First-principles data

hexagonal AlSe (space group P6₃mc), Br substitutional on Se (site 4 of 4), on 1 of 24 sublattice sites / HSE06+D3(BJ) / calculated widest gap in the density of states around EF: 1.338 eV / calculated gap between the highest occupied and lowest unoccupied levels: 0.000 eV / total spin magnetic moment of the cell: 1 Bohr magnetons / largest local spin magnetic moment μ_spin: 0.023 Bohr magnetons
tetragonal Ti₄FeZn (space group P4/mmm) / DFT-PBEsol / minimum optical phonon frequency ω_min at the Γ point (imaginary modes negative): 114.7 cm-1
tetragonal Sc₂RuCo(110) surface (space group P4/mmm), slab thickness = 11.1 Å / HISS / workfunction: 3.7 eV
rhombohedral FeGa (space group R3̄m), Al substitutional on Fe (site 2 of 3), on 1 of 13 sublattice sites / DFT-HSE06 / average DOS within approximately ±0.4 eV of the Fermi level: 0.282 states/eV per atom / near-EF spin polarization: -29.52 % / total spin magnetic moment of the cell: 27.38 Bohr magnetons / largest local spin magnetic moment μ_spin: 2.849 Bohr magnetons
orthorhombic ZrTiAs₂Te₂ (space group Imm2) / r2SCAN+rVV10 / average DOS within approximately ±0.4 eV of the Fermi level: 0.208 states/eV per atom
tetragonal LaCu₂BiO₂Se₂ (space group P4mm), As substitutional on Se (site 2 of 2), on 1 of 8 sublattice sites / DFT-r2SCAN / unit-cell edge length a: 3.993 Å / cell length c: 8.936 Å / average bond length at the dopant site (4 nearest neighbors): 2.415 Å / volume change per atom: 0.382 %
tetragonal Ca₂Pt₄ZnSi₃ (space group P4̄m2) / r2SCAN+SOC / average DOS within approximately ±0.4 eV of the Fermi level: 0.486 states/eV per atom
cubic Ti₆Ir₇Al₁₆ (space group Fm3̄m), Ta substitutional on Ti, on 1 of 6 sublattice sites / mBEEF / average DOS within approximately ±0.4 eV of the Fermi level: 0.427 states/eV per atom
beta′-Mg₉Si₅ / optPBE-vdW / average DOS within approximately ±0.4 eV of the Fermi level: 0.106 states/eV per atom
tetragonal RuAl₂ (space group I4/mmm) / PBEsol+DMFT / largest lasting magnetic moment of any d shell in the paramagnetic regime: 0.000 Bohr magnetons / largest instantaneous d-shell magnetic moment: 1.382 Bohr magnetons
ZnMnAsO (space group P4mm), neutral O vacancy, 32-atom cell / HSE12s / total spin magnetic moment of the cell: 0.000 Bohr magnetons / largest local spin magnetic moment μ_spin: 4.145 Bohr magnetons
tetragonal K₂NaNbO₄ (space group I4̄) / DFT-PBEsol / calculated band-gap energy: 3.9 eV
CsReCl₆, (112̄0) thin film, approximately 14 Å thick, indexed in the ordered unit cell, with F on the outermost Cl sites / DFT-r2SCAN / total magnetic moment per atom: 0.2 Bohr magnetons per atom
orthorhombic RuCo₂PtAl₄ (space group Cmmm), neutral Pt on the Ru site, calculated in a cell of 32 atoms / DFT-r2SCAN / average DOS within approximately ±0.4 eV of the Fermi level: 0.234 states/eV per atom / near-EF spin polarization: 42.97 % / total spin magnetic moment of the cell: 3.961 Bohr magnetons / largest local spin magnetic moment μ_spin: 0.955 Bohr magnetons
monoclinic In₃Ga₂Al₃P₈ (space group Pm), Tl substitutional on In (site 2 of 3), 16.7% Tl doping / DFT-HSE06 / unit-cell edge length a: 6.901 Å / unit-cell edge length b: 3.984 Å / cell length c: 13.25 Å / average bond length at the dopant site (4 nearest neighbors): 2.548 Å / volume change per atom: 0.338 %
tetragonal Ga₂Te₅ (space group I4/m) / DD-RSH-CAM / calculated widest gap in the density of states around EF: 1.605 eV / calculated gap between the highest occupied and lowest unoccupied levels: 1.605 eV [measured: Ga2Te5 (I4/m): smallest direct gap 1.36 eV (film, optical absorption corrected for scattering)]